DFT results

Cr (Im-3m)
functional: PET-OMat-S (machine-learned potential)
volume: 11.6 Å³/atom
experiment: volume 11.99 Å³/atom (diffraction)

AlScIn2O6 (R-3)
functional: PBEsol
density: 5.888 g/cm^3
mean distance to the closest neighbouring atom: 1.976 Å
unit-cell edge length a: 5.363 Å
unit-cell edge length c: 13.50 Å
average nearest-neighbor distance at the 3-coordinate In site: 2.096 Å

Hg2PCl (R3m)
functional: PW91
remark: doubtful: it includes the strain energy of another functional's geometry
ΔE_f: -0.14 eV atom⁻¹

MgP2ZrS6, nanosheet, in the unit cell of MgP2TiS6
functional: PBE
Fermi-level density of states: 0.557 states/eV per atom

Te2MoO9 (P-3m1), at p = 10 GPa
functional: HSE06@PBE
computed E_g: 2.37 eV

HfZr2SiN4 (Pmm2)
functional: r2SCAN
volume: 11.0 Å³/atom

Li2AgBr3 (C2/m)
functional: PBE
computed E_g: 2.57 eV

In6P5As (P3m1)
functional: PBEsol
unit-cell edge length a: 4.182 Å
unit-cell edge length c: 20.48 Å
density: 4.919 g/cm^3
mean distance to the closest neighbouring atom: 2.551 Å

ordered GaSe0.5S0.5 (P63mc)
functional: PET-MAD-S 1.6+D3(BJ) (machine-learned potential)
volume: 22.9 Å³/atom

B3NP2 (P3m1), -0.75% strain applied along the [11-20] axis
functional: PBE
volume: 9.8 Å³/atom

ordered Sn0.5Ge0.5Bi2Se4, nanosheet, biaxial in-plane strain ε = +1%
functional: r2SCAN
strain energy E_s: 1.233 meV atom⁻¹
mean normal membrane stress (tension positive): 1.017 N/m

L10 CuNi, -0.8% biaxial strain parallel to (001)
functional: LDA
remark: without LO-TO splitting
maximum zone-center phonon frequency (no LO-TO splitting): 300 cm^-1

CuMgPCl (Pmm2)
functional: PBEsol
density of electronic states g(E) within roughly 0.2 eV on either side of the Fermi level: 0.240 states/eV per atom
Fermi velocity averaged over the Fermi surface: 4.704 10⁵ m/s

ordered In0.75Ga0.25P0.25Sb0.75 (Pmm2)
functional: PBEsol
wavenumber of the lowest-lying optical phonon at the Brillouin zone centre (negative if imaginary): 34.69 cm^-1

stishovite (SiO2)
functional: PBEsol
volume: 7.9 Å³/atom
experiment: volume 7.79 Å³/atom (diffraction)

AlSc2YN4 (R3m)
functional: PBE
remark: doubtful: the gap is so narrow that the bands may be inverted
m_h* (harmonic average over directions): 0.412 m_e